DFT results

At the PBE level, tetragonal Hf₂CN [#123] shows a V/N of 12.2 Å³/atom.
At the PBEsol level, InSbNAs [P3m1] shows a V/N of 22.3 Å³/atom.
At the PBEsol level, Sr2ZnN2 [I4/mmm] (+2.25% biaxial strain in the (001) plane) shows a V/N of 19.3 Å³/atom. Experimentally, unstrained Sr2ZnN2 (I4/mmm) has a volume of 19.24 Å³/atom (diffraction).
At the AM05 level, rhombohedral GeTe (at 1 GPa) shows a V/N of 25.8 Å³/atom. Experimentally, GeTe (Fm-3m) at ambient pressure has a volume of 27.16 Å³/atom (diffraction).
According to LDA, rhombohedral NaN₃ (+1% [0001] uniaxial strain) has a V/N of 13.3 Å³/atom.
According to PET-OMAD-S (machine-learned potential), rock-salt HfN [Fm-3m] (-2.4% biaxial strain in the (110) plane) has a V/N of 11.0 Å³/atom. Experimentally, unstrained HfN (Fm-3m) has a volume of 11.53 Å³/atom (diffraction).
According to GFN1-xTB (tight binding), GaAl2P3 [I-4m2] has a V/N of 21.8 Å³/atom.
According to PBEsol, cubic YNi₂ [#227] has a V/N of 14.7 Å³/atom. As measured, YNi2 (Fd-3m) has a volume of 15.43 Å³/atom (diffraction).
At the PET-OMAD-S (machine-learned potential) level, tetragonal LiLuO₂ [#141] (remark: doubtful: it relaxed to a cell whose proportions differ from the given one's by over 8%) shows a V/N of 11.0 Å³/atom.
According to PET-OMAD-S (machine-learned potential), cubic ZrSb [#225] has a V/N of 24.1 Å³/atom.
According to LDA, B2 ScRu [#221] has a V/N of 15.4 Å³/atom. As measured, it has a volume of 16.43 Å³/atom (diffraction).
According to LDA, tetragonal GaAlSb₂ [#115] has a V/N of 28.1 Å³/atom.
At the PET-OMAD-S (machine-learned potential) level, tetragonal TiTaAl₂ [#123] shows a V/N of 16.1 Å³/atom.
According to MEAM (force field), alpha-Ti [P63/mmc] (at 12 GPa) has a V/N of 16.1 Å³/atom. In experiments on Ti (P63/mmc) at ambient pressure, the volume is 17.66 Å³/atom (diffraction).
According to PBEsol, HT-LiCoO₂ (biaxial ε_∥ = -1.2%, (0001) plane) has a V/N of 7.8 Å³/atom. Experimentally, unstrained LiCoO2 (R-3m) has a volume of 8.06 Å³/atom (diffraction).
At the SevenNet-0+D3(BJ) (machine-learned potential) level, rock-salt NaCl [#225] (biaxial ε_∥ = +1.5%, (001) plane) shows a V/N of 22.2 Å³/atom. As measured, unstrained NaCl (Fm-3m) has a volume of 22.42 Å³/atom (295 K, diffraction).
According to AM05, bcc W has a V/N of 15.6 Å³/atom. In the lab, it shows a volume of 15.85 Å³/atom (298 K, diffraction).
According to LDA, rock-salt SrS [#225] has a V/N of 25.7 Å³/atom. Experiment gives SrS (Fm-3m) a volume of 27.26 Å³/atom (diffraction).
At the PET-OMAD-S (machine-learned potential) level, A15 V₃Pt [#223] shows a V/N of 13.4 Å³/atom. When it is measured, the volume is 13.89 Å³/atom (diffraction).
At the LDA level, marcasite FeS₂ (-1.5% [001] uniaxial strain) shows a V/N of 12.8 Å³/atom. Experiment gives unstrained FeS2 (Pnnm) a volume of 13.61 Å³/atom (diffraction).
At the RPBE level, fluorite-type PtGa2 [Fm-3m] shows a V/N of 18.6 Å³/atom. In experiments on PtGa2 (Fm-3m), the volume is 17.21 Å³/atom (diffraction).
According to PBEsol, tetragonal InBN₂ [#115] has a V/N of 9.9 Å³/atom.
At the MS2 level, fcc Al shows a V/N of 16.2 Å³/atom. Experiment gives it a volume of 16.41 Å³/atom (diffraction).
According to rev-vdW-DF2, cubic perovskite LiBaF₃ has a V/N of 12.8 Å³/atom.